Compound & Symmetry & System & Method & Result & observed \\
\hline
K2NiF4-type MoSr$_2$O$_4$ & - & [110] axis strained by +2.4%, remaining dimensions unchanged & PBE & density of states within about 0.2 eV of the Fermi level 0.402 states/eV per atom & - \\
Al$_5$CuAg$_4$ & P$\bar{6}$m2, #187 & [0001] axis strained by -2.25%, remaining dimensions unchanged & PBEsol & density of states within about 0.2 eV of the Fermi level 0.262 states/eV per atom; uniaxial stress, positive in tension -5.067 GPa & - \\
Cu$_4$PtPdCo$_2$ & P4mm, #99 & (001) in-plane biaxial strain of +1.5%, no out-of-plane cell relaxation & PBE & density of states within about 0.2 eV of the Fermi level 0.776 states/eV per atom; spin polarisation near the Fermi level -53.11 %; largest spin moment on one atom 1.820 μB; energy relative to the unstrained cell 5.916 meV/atom; mean in-plane stress, positive in tension 4.987 GPa & - \\
SnAl & P$\bar{6}$m2, #187 & -1.5% uniaxial deformation along [0001] & LDA & density of states within about 0.2 eV of the Fermi level 0.374 states/eV per atom; uniaxial stress, positive in tension -1.894 GPa & - \\
CuTa & P4/mmm, #123 & - & WC & density of states within about 0.2 eV of the Fermi level 0.882 states/eV per atom & - \\
HfReSi & P-62m & - & revTPSS & density of states within about 0.2 eV of the Fermi level 0.263 states/eV per atom & - \\
AuIn$_4$Sb$_5$ & R3m, #160 & at the lattice parameters of In$_4$GaSb$_5$ & r2SCAN & density of states within about 0.2 eV of the Fermi level 0.412 states/eV per atom & - \\
Mn3Ga & Pm & +1.5% biaxial strain in the (001) plane, other dimensions held & PBEsol & density of states within about 0.2 eV of the Fermi level 0.947 states/eV per atom; largest spin moment on one atom 2.453 μB; energy relative to the unstrained cell 5.564 meV/atom; mean in-plane stress, positive in tension 5.459 GPa & unstrained Mn3Ga (I4/mmm): ordered moment = 2 μB (powder, for Mn, neutron diffraction) \\
Co$_6$VTa & P$\bar{6}$m2, #187 & at p = 4 GPa & MS2 & density of states within about 0.2 eV of the Fermi level 0.689 states/eV per atom & - \\
Co$_2$Zr & Fd$\bar{3}$m, #227 & - & WC & density of states within about 0.2 eV of the Fermi level 1.225 states/eV per atom & - \\
RuPt$_5$Ge$_2$Si & Pm, #6 & (100) in-plane biaxial strain of +2%, no out-of-plane cell relaxation & RPBE & density of states within about 0.2 eV of the Fermi level 0.519 states/eV per atom & - \\
AlB3N2P2 & P3m1 & -2.4% biaxial strain in the (0001) plane & PBE+D3(BJ) & density of states within about 0.2 eV of the Fermi level 0.168 states/eV per atom; mean in-plane stress, positive in tension -16.09 GPa & - \\
WNbS$_3$Se & P3m1, #156 & -0.8% (0001) biaxial strain & LDA & density of states within about 0.2 eV of the Fermi level 0.438 states/eV per atom & - \\
ordered Sn$_{0.5}$Ge$_{0.5}$ & Cm, #8 & +1% (001) biaxial strain & PBEsol+SOC & density of states within about 0.2 eV of the Fermi level 0.446 states/eV per atom & - \\
dipalladium silicide & Fm$\bar{3}$m, #225 & +1% (001) biaxial strain & BLYP & density of states within about 0.2 eV of the Fermi level 0.522 states/eV per atom; mean Fermi velocity 6.521 10⁵ m/s; energy relative to the unstrained cell -1.824 meV/atom; mean in-plane stress, positive in tension -0.777 GPa & - \\
Rh2NiCu & Cm & - & AM05 & density of states within about 0.2 eV of the Fermi level 1.465 states/eV per atom; mean Fermi velocity 2.047 10⁵ m/s & - \\
delta-tungsten mononitride & - & - & TPSS & density of states within about 0.2 eV of the Fermi level 0.496 states/eV per atom; mean Fermi velocity 7.284 10⁵ m/s & - \\
AlCo$_2$Nb & P4/mmm, #123 & - & r2SCAN & density of states within about 0.2 eV of the Fermi level 0.672 states/eV per atom; mean Fermi velocity 4.229 10⁵ m/s & - \\
NbTa$_2$Se$_2$Te$_4$ & Cm, #8 & +1.5% uniaxial deformation along [001] & PBE+D3(BJ) & density of states within about 0.2 eV of the Fermi level 0.335 states/eV per atom; energy relative to the unstrained cell 0.794 meV/atom; uniaxial stress, positive in tension 0.841 GPa & - \\
RePtTe$_4$ & P2/m, #10 & - & optB88-vdW & density of states within about 0.2 eV of the Fermi level 0.681 states/eV per atom; spin polarisation near the Fermi level 11.51 %; largest spin moment on one atom 0.646 μB & - \\
B2 nickel monoaluminide & - & +2.4% uniaxial deformation along [001] & PBE & density of states within about 0.2 eV of the Fermi level 0.419 states/eV per atom; mean Fermi velocity 6.912 10⁵ m/s; energy relative to the unstrained cell 2.601 meV/atom; uniaxial stress, positive in tension 2.450 GPa & - \\
In$_3$CuCo & P3m1, #156 & (11$\bar{2}$0) in-plane biaxial strain of +2%, no out-of-plane cell relaxation & revPBE & density of states within about 0.2 eV of the Fermi level 0.424 states/eV per atom & - \\
CuNi$_4$La & P$\bar{6}$m2, #187 & - & PBE & density of states within about 0.2 eV of the Fermi level 0.930 states/eV per atom; spin polarisation near the Fermi level -46.66 %; largest spin moment on one atom 0.226 μB & - \\
Co2NiSi6 & Immm & - & SCAN & density of states within about 0.2 eV of the Fermi level 0.202 states/eV per atom & - \\